Computed values

zinc-blende InP (space group F-43m), (110) surface, 10.5 Å film
functional: PET-OMat-S (machine-learned potential)
specific surface energy: 0.59 J/m²
measured: surface energy = 0.86 J/m² (single crystal, (110) face, indentation bend fracture)

Ta3Nb3HgSn (space group R3)
functional: GGA-PBE
enthalpy of formation: 0.06 eV per atom

CdMnO2 (space group C2/m)
functional: GGA-PBE
largest on-site spin moment: 4.350 μB

monoclinic Zn2CdMg3O6 (space group Cm, No. 8)
functional: MACE-MPA-0 (machine-learned potential)
S-wave velocity of the polycrystalline material: 3.587 km s⁻¹
θD from the mean sound velocity: 543.6 K

monoclinic SnGe2O6 (space group C2, No. 5)
functional: SevenNet-0 (machine-learned potential)
atomic volume: 15.6 A^3/atom

triclinic NbTa2HfC4 (space group P-1, No. 2)
functional: r²SCAN
atomic volume: 11.5 A^3/atom

orthorhombic TiHfPb2O6 (space group Pmm2, No. 25)
functional: GGA-PBE
a: 4.054 angstrom
cell parameter along the b axis: 8.011 angstrom
c-axis length: 4.287 angstrom

Nb3SeS5 (space group Cm)
functional: PBE+D3(BJ)
atomic volume: 18.9 A^3/atom

germanium, substitutional silicon, 1 in 32
functional: PET-OMat-S (machine-learned potential)
ΔE_sub: 0.07 eV

tetragonal LaGe2NbO8 (space group I-4m2, No. 119)
functional: DFT-LDA
remark: doubtful
harmonic mean of the directional hole effective masses: 0.831 m0

tetragonal AuCo (space group P4/mmm, No. 123)
functional: PET-OMat-S (machine-learned potential)
θD from the mean sound velocity: 247.8 K

orthorhombic Ni3Co3P4 (space group Pmm2, No. 25), neutral phosphorus vacancy defect (next to 4 Co and 3 Ni), 30-atom cell, from the pure elements
functional: r²SCAN
ΔEf: 2.18 eV

Cd2Zn3Se4Te (space group Imm2)
functional: PET-MAD-S 1.6 (machine-learned potential)
G_VRH: 21.87 GPa
Hill-averaged Young's modulus: 57.53 GPa
polycrystalline Poisson's ratio ν (Hill average): 0.315
polycrystalline longitudinal elastic wave velocity vl: 3.846 km s⁻¹
S-wave velocity of the polycrystalline material: 1.997 km s⁻¹
θD from the mean sound velocity: 224.1 K

W4S3O5, two-dimensional crystal
functional: GGA-PBEsol
remark: doubtful
electron affinity: 3.81 eV

monoclinic AlGaSbAs (space group Pm, No. 6)
functional: r²SCAN
average electron effective mass: 0.05 m0

monoclinic silicon (space group C2/m, No. 12)
functional: MACE-MPA-0 (machine-learned potential)
atomic volume: 21.2 A^3/atom
measured: Si (Fd-3m): volume = 20.02 Å³/atom (300 K, diffraction)

In2Ga2AlSb5 (space group R3m), (11-20) surface, 9.0 Å film
functional: r²SCAN
specific surface energy: 0.47 J/m²

chalcopyrite cadmium silicon arsenide
functional: PBE+D3+SOC
calculated band gap Eg: 0.63 eV
measured: band gap = 1.6 eV (chalcopyrite, 298 K)

4H-Ag (space group P63/mmc), (0001) surface, 7.0 Å film
functional: GGA-PBEsol
specific surface energy: 1.05 J/m²
measured: Ag (Fm-3m): mean surface energy = 1.12 J/m² (polycrystal)

trigonal PtKS6I (space group P312, No. 149)
functional: GGA-PBEsol
remark: doubtful: the average over energy may be far from the value at the Fermi level itself, and can even change the other way
mean density of states in a window of roughly ±0.2 eV centred on EF: 0.801 states/eV per atom

M'-YTaO4 (space group P2/c), (010) surface, 10.8 Å film
functional: GGA-PBEsol
average nearest-neighbor distance: 1.958 angstrom
geometric slab thickness excluding atomic radii: 9.980 angstrom
separation of the closest pair of atoms: 1.844 angstrom

monoclinic MoZrTe4 (space group P21/m, No. 11), neutral tellurium vacancy defect (site 4 of 4), 24-atom cell, from the pure elements
functional: r²SCAN+rVV10
ΔEf: 2.12 eV

RbMg4YSb4 (space group P2/m)
functional: GGA-PBE
atomic volume: 30.4 A^3/atom

Janus PtSSe, two-dimensional crystal, 3 layers
functional: r²SCAN
remark: doubtful
ionization potential (IP): 5.83 eV